Simulation summary

When unstrained CuO2Y (3-layer polytype, R-3m) is measured, a = 3.53, c = 17.13 Å (powder).
Task: estimate the PBEsol result for 3R-CuO2Y (+0.5% uniaxial strain along [0001]).
Answer: lattice constant a 3.505 Å, lattice constant c 17.02 Å, density 5.074 g/cm³, mean distance to the nearest neighbour 1.925 Å, shortest distance from Cu to its first shell of neighbours 1.811 Å and longest distance from Cu to its first shell of neighbours 1.811 Å

Q: What does HSE06 give for MoSi6W2 (space group No. 21) (-1.5% uniaxial strain along [001]) (remark: doubtful: it includes the strain energy of another functional's geometry)?
A: The energy relative to the unstrained cell is 0.575 meV/atom.

Measurements on MnN (theta-MnN, tetragonally distorted NaCl type, I4/mmm) find an ordered moment of 3.3 μB (for Mn, 300 K, neutron powder diffraction).
Task: estimate the PBE result for MnN (space group Fm-3m).
Answer: density of states within about 0.2 eV of the Fermi level 0.610 states/eV per atom, mean Fermi velocity 5.079 10⁵ m/s, spin polarisation near the Fermi level -17.81 % and largest spin moment on one atom 2.399 μB

Task: estimate the PBE result for Ge2Sn (space group No. 164).
Answer: volume 28 Å³ per atom

Task: estimate the PBE+U result for LuGdNi8B2 (space group P6/mmm).
Answer: formation energy -0.5 eV per atom

Q: What does PBE give for ordered Sn0.75Ge0.25O2 (space group No. 8)?
A: The volume is 14 Å³ per atom.

Q: What does LDA give for ordered PbS0.25Se0.75 (space group No. 25)?
A: The hole mass (harmonic mean over directions) is 0.173 m_e.

Q: What does HSE06@PBE give for MgPbSSe (space group No. 186)?
A: The calculated smallest direct gap is 2.538 eV.

Task: estimate the PBE+D3(BJ) result for GaIn3S2Se2 (space group No. 156) (+1.5% biaxial strain in the (0001) plane).
Answer: energy relative to the unstrained cell 3.016 meV/atom and mean in-plane stress, positive in tension 1.182 GPa

Q: What does SevenNet-l3i5 (machine-learned potential) give for GdNiRuSi2 (space group No. 119) (+0.75% uniaxial strain along [001])?
A: The energy relative to the unstrained cell is 0.345 meV/atom and the uniaxial stress, positive in tension is 0.914 GPa.

When AlCu (η2, C2/m) is measured, the formation enthalpy is -39.9 kJ/mol.
Task: estimate the PBEsol result for AlCu (space group P-6m2).
Answer: formation energy -0.1 eV per atom

As measured, Cu3SbSe4 (I-42m) at ambient pressure has a volume of 22.59 Å³/atom (diffraction).
Task: estimate the PBE result for Cu3SbSe4 (space group No. 160) (at 1.5 GPa).
Answer: volume 23 Å³ per atom